Computed values

formula	symmetry	case	method	volume [Å3/atom]	experiment
La3MgN	Pm-3m	-	PBEsol	26.5	-
Sc50C25P	#166	no spin	r2SCAN	17.7	-
HfMgSc2	#59	-	r2SCAN	23.2	-
ordered LiIn0.5Al0.5Te2	#82	-	r²SCAN+rVV10	31.2	-
Pb23GeO24	Amm2	-	HSE06+D3	18.8	-
Sn3La4	#220	-	r²SCAN+rVV10	33.5	-
Pd3Se4	#227	-	r2SCAN	20.9	-
L10 silver antimony telluride	-	-	r²SCAN+rVV10	27.7	volume = 27.91 Å³/atom (293 K, diffraction)
Al7Cu5Hf	#44	-	r2SCAN	14.1	-
SnVO4	P-1	-	r²SCAN+U	10.8	-
LaTe3 (lanthanum tritelluride)	#63	-	rev-vdW-DF2	32.1	-
InCd2AgS4	#8	-	HSE06	25.2	-
zircon terbium vanadate	-	-	r2SCAN	13.4	volume = 13.44 Å³/atom (diffraction)
In2BaTe2S2	#66	-	r²SCAN+rVV10	33.4	-
Th2CoC	Cmcm	-	r2SCAN	19.8	-
Tl5Ag4Te4	I4/m	-	r²SCAN+rVV10	28.3	-
Ir2Ba3O7	#139	-	r2SCAN	14.4	-
AlAsTe	#62	-	vdW-DF3-opt2	27.4	-
InCu3	#194	-	r2SCAN	13.8	-
Ti(CO3)2	Pa-3	-	r2SCAN	11.8	-
Sc4Ir7Ga6	Im-3m	-	r²SCAN+rVV10	15.8	-
delafossite copper indium oxide	#166	-	r2SCAN	13.7	volume = 13.60 Å³/atom (diffraction)
TaGe	#198	-	PBEsol	16.4	-
Ca2Rh2Sb	C2/c	-	r2SCAN	21.9	-